ordered Sn0.5Si0.5O2 (F-43m, No. 216) by rigid-ion Morse (force field) (remark: without LO-TO splitting) -> maximum zone-center phonon frequency (no LO-TO splitting) 1030 cm⁻¹
Ga3PSb2 (I-4m2, No. 119) by r2SCAN (remark: without LO-TO splitting) -> maximum zone-center phonon frequency (no LO-TO splitting) 323 cm⁻¹
AlAgSTe (Pmm2, No. 25) by PET-OMat-S+D3(BJ) (machine-learned potential) (remark: without LO-TO splitting) -> maximum zone-center phonon frequency (no LO-TO splitting) 333 cm⁻¹
NiO (nickel monoxide), two-dimensional crystal, under an in-plane biaxial strain of +1% by PBE (remark: without LO-TO splitting) -> maximum zone-center phonon frequency (no LO-TO splitting) 410 cm⁻¹
CuGeAs (F-43m, No. 216) by PBE (remark: without LO-TO splitting) -> maximum zone-center phonon frequency (no LO-TO splitting) 145 cm⁻¹
BaGeCO (P3m1) by MACE-MPA-0+D3(BJ) (machine-learned potential) (remark: without LO-TO splitting) -> maximum zone-center phonon frequency (no LO-TO splitting) 450 cm⁻¹
NbTaC2 (P4/mmm), on the lattice of HfTaC2 by MACE-MPA-0 (machine-learned potential) (remark: without LO-TO splitting) -> maximum zone-center phonon frequency (no LO-TO splitting) 484 cm⁻¹
MoP (molybdenum monophosphide) (P-6m2, No. 187), -2.4% strain along [0001], no Poisson relaxation by LDA (remark: without LO-TO splitting) -> maximum zone-center phonon frequency (no LO-TO splitting) 436 cm⁻¹ [expt.: unstrained MoP (P-6m2): highest zone-centre phonon = 409 cm⁻¹ (single crystal, Raman at room temperature)]
cubic cuprous nitride, uniaxially strained by -3.6% along [001] by PET-MAD-S 1.6 (machine-learned potential) (remark: without LO-TO splitting) -> maximum zone-center phonon frequency (no LO-TO splitting) 834 cm⁻¹ [expt.: Cu3N (cubic anti-ReO3, Pm-3m): highest zone-centre phonon = 629.1 cm⁻¹ (film, FTIR reflectivity and transmissivity)]
ScCu2InO4 (C2/m, No. 12), uniaxially strained by +3% along [001] by PBEsol (remark: without LO-TO splitting) -> maximum zone-center phonon frequency (no LO-TO splitting) 673 cm⁻¹
ordered Ga0.5Al0.5N (R-3m, No. 166), using the ScAlN2 cell parameters by PET-MAD-S 1.6 (machine-learned potential) (remark: without LO-TO splitting) -> maximum zone-center phonon frequency (no LO-TO splitting) 680 cm⁻¹
HfCl4 (P2/c) by PBE+D3(BJ) (remark: without LO-TO splitting) -> maximum zone-center phonon frequency (no LO-TO splitting) 385 cm⁻¹